thiogallate-type CdAl2Se4: calculated and measured properties

Bulk modulus: calculated: PBEsol 36.63 GPa; the RPA on the bulk modulus (on r2SCAN's orbitals) 40 GPa; r²SCAN 39 GPa; LDA 41.12 GPa; r2SCAN+rVV10 41 GPa; PET-OMAD-S (machine-learned potential) 35.73 GPa | expt.: 52.1 GPa (at room temperature, by high-pressure x-ray diffraction)
Lattice constant c: calculated: r²SCAN 10.76 Å; PBEsol 10.74 Å | expt.: 10.68 Å (tetragonal, chalcopyrite type); 10.719 Å (X-ray diffraction); 10.65 Å (tetragonal, chalcopyrite type); 10.6 Å
Volume: calculated: PET-OMAD-S+D3(BJ) (machine-learned potential) 24.1 Å³/atom; HSEsol 25.22 Å³/atom; r²SCAN 26.06 Å³/atom; HSE06 26.2 Å³/atom; vdW-DF-cx 25.92 Å³/atom; LAK 27.06 Å³/atom; r2SCAN+rVV10 25.53 Å³/atom; PET-MAD-S 1.6 (machine-learned potential) 25.99 Å³/atom; PBE 26.75 Å³/atom; LDA 24.32 Å³/atom; SevenNet-0 (machine-learned potential) 26.85 Å³/atom; PBEsol+D3 24.41 Å³/atom; PBEsol 25.26 Å³/atom; PET-OMat-S (machine-learned potential) 26.83 Å³/atom | expt.: 25.20 Å³/atom (diffraction)
Lattice constant a: calculated: r²SCAN 5.821 Å; PBEsol 5.743 Å | expt.: 5.747 Å (defect chalcopyrite, 298 K); 5.735 Å (tetragonal, chalcopyrite type)
Band gap: calculated: vdW-DF3-opt2 1.94 eV; r²SCAN 2.65 eV; HSE06@PBE 2.97 eV; LDA 2.03 eV; PBE 2.00 eV; PBEsol+D3 2.14 eV; DD-RSH-CAM with spin-orbit coupling 3.56 eV; HSE06 3.09 eV; PBEsol 2.03 eV; GW (G₀W₀@r2SCAN) 3.71 eV; PBE0@PBE 3.68 eV; WC 1.99 eV; SOGGA 2.05 eV; GLLB-SC 3.63 eV | expt.: 3.08 eV (13 K, optical energy gap); 3.07 eV (single crystal, 85 K, transmittance and reflectance); 2.95 eV (single crystal, 295 K, transmittance and reflectance)
Density: calculated: HSEsol 4.54 g/cm³; rev-vdW-DF2 4.44 g/cm³; PBEsol 4.522 g/cm³; PBE 4.28 g/cm³; r²SCAN 4.39 g/cm³; HSE06 4.36 g/cm³; r2SCAN+rVV10 4.48 g/cm³ | expt.: 4.5 g/cm³ (tetragonal, chalcopyrite type, experimental); 4.54 g/cm³ (defect chalcopyrite)